Computed values

- In2 S1 Te1 [P4/mmm]: PBEsol E_form -0.30 eV per atom
- Co2 Mn5 O12 Sb1 [C2/m]: r2SCAN maximum local spin moment 3.860 μB
- Be2Cd2HgSe5 [P3m1]: RPBE calculated energy band gap 0.29 eV
- As1 In2 P1 [R-3m]: PW91 (remark: without LO-TO splitting) top zone-centre optical mode 193 cm⁻¹
- O5 Pd1 Se2 [C2/c], [001], [010] shear strain component = +6.75%: rev-vdW-DF2 average nearest-neighbour interatomic distance 1.774 Å, shortest Se nearest-neighbour distance 1.714 Å, longest Se–neighbour distance in the first coordination sphere 1.826 Å
- PtPd3Ni2Si3 [Amm2], -2% uniaxial strain along [001]: PBEsol cell parameter a 3.570 Å, b-axis lattice constant 10.61 Å, unit cell dimension c 6.147 Å, crystallographic density D_x 10.22 g/cm^3, average nearest-neighbour interatomic distance 2.351 Å, shortest Pt nearest-neighbour distance 2.368 Å
- La1 P2 Ru2 [I4/mmm], biaxially strained by -1.2% in the (110) plane: r2SCAN DOS near E_F (about ±0.2 eV) 0.491 states/eV per atom, ΔE vs. the undeformed cell 4.829 meV atom⁻¹, average of the two in-plane principal stresses (tension taken as positive) -3.602 GPa
- Nb1 O6 Zr2 [P-3m1]: PBE atomic volume 10.9 Å^3/atom
- Ga4Sb3As [P-43m], -1% uniaxial strain along [001]: PBE+D3(BJ) DOS near E_F (about ±0.2 eV) 0.020 states/eV per atom
- Ni3In2S2 [R-3m]: PBE atomic volume 16.6 Å^3/atom
- Nb8AsP7 [C2]: PBE atomic volume 16.2 Å^3/atom
- Ag3In4 [I4/mmm], +3% biaxial strain in the (001) plane: LDA relative change in the (001) interplanar spacing -3.414 %
- B4 C4 Mg1 Pb1 [P2/m]: PBEsol DOS near E_F (about ±0.2 eV) 0.115 states/eV per atom
- Au1 Pt1 Sn8 [C222], biaxially strained by +1.2% in the (010) plane: PET-OMAD-S (machine-learned potential) atomic volume 24.4 Å^3/atom
- Al3 N1 P2 [P3m1]: PBEsol c44 41.76 GPa, Poisson's ratio (Voigt–Reuss–Hill average) 0.306, Vickers hardness (empirical model) 6.875 GPa, longitudinal sound velocity v_l (polycrystalline) 7.948 km s⁻¹, polycrystalline shear wave velocity 4.202 km s⁻¹, θ_D from elastic constants 545.6 K
- As1 Ga1 In1 Sb1 [P3m1]: WC (remark: doubtful: it includes the strain energy of another functional's geometry) E_form -0.12 eV per atom
- Al5 As3 Ga1 N3 [P3m1]: r2SCAN atomic volume 15.9 Å^3/atom
- Bi1 Ge2 N4 Tl1 [I-4]: MACE-MPA-0 (machine-learned potential) (remark: doubtful: it relaxed to a cell whose proportions differ from the given one's by over 8%; without LO-TO splitting) top zone-centre optical mode 663 cm⁻¹
- Br1 C1 Na1 Sr2 [P4mm]: PET-MAD-S 1.6 (machine-learned potential) E_form -0.39 eV per atom
- Ge4 Hf1 Si4 Ti2 Zr1 [C2]: CHGNet 0.3.0 (machine-learned potential) atomic volume 16.5 Å^3/atom
- Cr1 Er4 Ga12 [Im-3m]: PBE E_form -0.47 eV per atom
- alpha-PbO2-type SnO2 [Pbcn]: PBE (remark: doubtful: the result may have an error that comes from the set-up or the analysis) mean Sn-site bond distance (CN = 7) 2.259 Å
- In3 P2 Sb1 [Imm2]: PBEsol (remark: without LO-TO splitting) top zone-centre optical mode 315 cm⁻¹ [measured: In3 P2 Sb1 (alloy, F-43m): highest zone-centre phonon 295 cm⁻¹ (film, room-temperature Raman scattering)]
- NiSe (nickel selenide) [F-43m], fixed CuSe cell: LDA bulk modulus B 67 GPa
- Ba1 Fe2 O6 Ti1 [R3], +2% [0001] uniaxial strain, lateral dimensions fixed: PET-OMat-S (machine-learned potential) ΔE vs. the undeformed cell 3.104 meV atom⁻¹, uniaxial tensile stress (negative in compression) 3.877 GPa
- Cl2 Cu1 F2 Sc1 [P4mm]: RPBE (remark: doubtful: so small a gap may close between the k-points) calculated energy band gap 0.05 eV
- elpasolite CLLB [Fm-3m]: PBE0@PBE (remark: doubtful: the result may have an error that comes from the set-up or the analysis) calculated energy band gap 8.11 eV
- Al2 Ga2 O8 Sn1 [C2/m], +2% biaxial (001) strain at constant perpendicular cell length: vdW-DF2 (remark: doubtful) m_h* (harmonic average over directions) 3.342 m_e
- O8 Ti3 V1 [Cm], biaxially strained by +1% in the (001) plane: PBEsol longest V–neighbour distance in the first coordination sphere 2.098 Å, relative change in the (001) interplanar spacing -0.767 %
- Ge2 Ni1 Pt1 [Pmc21], -1% axial strain in the [001] direction: PBEsol DOS near E_F (about ±0.2 eV) 0.297 states/eV per atom, ΔE vs. the undeformed cell 0.756 meV atom⁻¹, uniaxial tensile stress (negative in compression) -1.470 GPa
- beta-iron monoboride [Pnma]: PBEsol net magnetization 0.58 Bohr magnetons per atom [measured: saturation moment per atom 0.56 μB (extrapolated to 0 K)]
- Ge3Si5 [Pmm2], +4.5% biaxial strain in the (001) plane, other dimensions held: Tersoff (force field) (remark: without LO-TO splitting) top zone-centre optical mode 452 cm⁻¹